At the PBEsol level, tetragonal Fe3Pd5 [No. 123] (uniaxial strain ∥ [100]: -1.6%) shows a mean atomic volume of 13.5 Å³/atom.
At the PET-OMAD-S (machine-learned potential) level, tetragonal MgCdSn2Sb4 [No. 82] shows a mean atomic volume of 34.3 Å³/atom.
According to PET-OMat-S (machine-learned potential), trigonal RuTi2O6 [No. 149] has a mean atomic volume of 10.6 Å³/atom.
At the r2SCAN level, trigonal BaSiV2O8 [No. 164] shows a mean atomic volume of 14.3 Å³/atom.
At the SevenNet-0 (machine-learned potential) level, Ru2CoNiAl4 [I-4m2] shows a mean atomic volume of 12.8 Å³/atom.
At the r2SCAN level, monoclinic Sr2Mg2ZnIn3Si4 [No. 8] shows a mean atomic volume of 22.8 Å³/atom.
According to vdW-DF-cx, NbOBrI2 [C2/m] (at 1 GPa) has a mean atomic volume of 26.8 Å³/atom.
Experiment gives TaS2 (Fmm2) a volume of 35.06 Å³/atom (diffraction). According to r2SCAN+D3(BJ), rhombohedral tantalum(IV) sulfide [No. 166] has a mean atomic volume of 19.5 Å³/atom.
As measured, KTaO3 (Pm-3m) has a volume of 12.69 Å³/atom (298 K, diffraction). At the optB88-vdW level, cubic potassium tantalum oxide (initial structure: P4mm) shows a mean atomic volume of 12.9 Å³/atom.
According to PBEsol, trigonal Ce2AgAuSi2 [No. 156] has a mean atomic volume of 21.1 Å³/atom.
According to PBEsol, monoclinic NbMoCo [No. 8] (I4mm configuration) has a mean atomic volume of 14.2 Å³/atom.
According to BEEF-vdW, orthorhombic Ag2SiS3 [No. 36] has a mean atomic volume of 22.4 Å³/atom.
According to r2SCAN+rVV10, monoclinic Y2Ag2Ga3 [No. 12] has a mean atomic volume of 19.8 Å³/atom.
According to HSE06, orthorhombic PbAl2SnO6 [No. 38] has a mean atomic volume of 11.2 Å³/atom.
At the MACE-MPA-0 (machine-learned potential) level, Cs4Au2PBi [Amm2] shows a mean atomic volume of 42.2 Å³/atom.
According to PBEsol, triclinic Sn3SiC2 [No. 1] (under an applied pressure of 5 GPa) has a mean atomic volume of 18.1 Å³/atom.